Computed values

DFT-LDA gives InGa2SbAs2 (P3m1) a formation energy from the elements of -0.19 eV/atom.

DFT (PBE) gives Nb4CAs3 (P3m1) (remark: doubtful: it includes the strain energy of another functional's geometry) a formation energy from the elements of -0.40 eV/atom.

DFT (PBE) gives WZrSi2O8 (Pm) a formation energy from the elements of -2.47 eV/atom.

r2SCAN meta-GGA gives HfZrTi2O8 (Cm) a formation energy from the elements of -3.51 eV/atom.

PBE+D3(BJ) predicts that Sn4SSe7 (P3m1) has a formation energy from the elements of -0.19 eV/atom.

DFT (PBE) gives FePt2Ni (Pmmm) a formation energy from the elements of -0.20 eV/atom.

DFT (PBEsol) gives Ga4Cl7 (R-3m) a formation energy from the elements of -0.94 eV/atom.

PBE+D3 gives lutetium monosulfide (LuS) (F-43m) a formation energy from the elements of -1.60 eV/atom. As measured, LuS (Fm-3m) has a formation enthalpy of -416.6 kJ/mol (powder, 298 K, Knudsen effusion mass spectrometry with Gibbs-Duhem integration).

LAK gives Pb2HfSnO6 (C2/m) (remark: doubtful: it includes the strain energy of another functional's geometry) a formation energy from the elements of -2.37 eV/atom.

SevenNet-0 (machine-learned potential) gives Zr3GeO8 (Pmm2) a formation energy from the elements of -2.82 eV/atom.

revTPSS predicts that Bi2AlFeO6 (Amm2) (remark: doubtful: it includes the strain energy of another functional's geometry) has a formation energy from the elements of -1.64 eV/atom.

DFT (PBEsol) gives galena (PbS) (Fm-3m) (remark: doubtful: it includes the strain energy of another functional's geometry) a formation energy from the elements of -0.56 eV/atom. In the lab, it shows a formation enthalpy of -100 kJ/mol (298 K).

DFT (PBE) gives HfZr2MoO8 (Pmm2) a formation energy from the elements of -2.98 eV/atom.

PET-OMat-S (machine-learned potential) predicts that NbRe3S4Se4 (Pm) (remark: doubtful: it includes the strain energy of another functional's geometry) has a formation energy from the elements of -0.48 eV/atom.

DFT (PBE) gives HgCdTe2 (Ima2) a formation energy from the elements of -0.33 eV/atom.

DFT-LDA predicts that VNbCSi (R3m) has a formation energy from the elements of -0.48 eV/atom.

DFT (PBEsol) gives NbNiGe2Si2 (C2) a formation energy from the elements of -0.11 eV/atom.

SevenNet-l3i5 (machine-learned potential) gives InGa3O6 (R-3) (12% unlike-species pairs, R-3 ordering) a formation energy from the elements of -1.73 eV/atom.

DFT (PBE) predicts that Ba4CaO5 (I4/mmm) has a formation energy from the elements of -2.51 eV/atom.

DFT (PBEsol) predicts that antimony tetroxide (SbO2) (P42/mnm) has a formation energy from the elements of -1.30 eV/atom. In the lab, Sb2O4 (cervantite, Pna21) shows a formation enthalpy of -907.5 kJ/mol (298.15 K).

DFT (PBEsol) predicts that CoCuTe4 (P21/c) has a formation energy from the elements of -0.16 eV/atom.

r2SCAN meta-GGA predicts that NaSn3 (Pm-3m) has a formation energy from the elements of -0.05 eV/atom.

SCAN gives SiGa (I-4m2) (remark: doubtful: it includes the strain energy of another functional's geometry) a formation energy from the elements of 0.39 eV/atom.

DFT-LDA gives SrCaHf2O6 (P4/mmm) (remark: doubtful: it includes the strain energy of another functional's geometry) a formation energy from the elements of -3.74 eV/atom.

rVV10 gives PbGeCTe (R3m) a formation energy from the elements of 0.70 eV/atom.

r2SCAN meta-GGA predicts that Al3As2Sb (I-4m2) has a formation energy from the elements of -0.47 eV/atom.

rSCAN predicts that AlTaSe4 (I41md) (remark: doubtful: it includes the strain energy of another functional's geometry) has a formation energy from the elements of -0.73 eV/atom.

RPBE+SOC predicts that SnGe13 (Cm) (remark: doubtful: it includes the strain energy of another functional's geometry) has a formation energy from the elements of 0.02 eV/atom.

r2SCAN+rVV10 predicts that Ta2SnTiO8 (I-42m) has a formation energy from the elements of -2.68 eV/atom.

DFT (PBEsol) predicts that Pb2RuSnO6 (I4/m) has a formation energy from the elements of -1.23 eV/atom.

DFT (PBE) predicts that CdZnSiTe4 (Aem2) (remark: doubtful: it includes the strain energy of another functional's geometry) has a formation energy from the elements of -0.26 eV/atom.

r2SCAN meta-GGA gives Ge2SSe (R-3m) (remark: doubtful: it includes the strain energy of another functional's geometry) a formation energy from the elements of -0.15 eV/atom.